Calculated properties

[PET-OMat-S (machine-learned potential)] Pt3W2MoNb6 [Immm]: bulk modulus K = 211 GPa
[mBEEF] Ga2BaH2 [P-3m1]: mean atomic volume = 18.1 Å3/atom [experiment: volume = 17.40 Å³/atom (diffraction)]
[optPBE-vdW] Pt3Si [I4/mcm]: mean atomic volume = 15.3 Å3/atom
[r2SCAN] CaHfO3 [R3c]: calculated VBM–CBM gap = 5.33 eV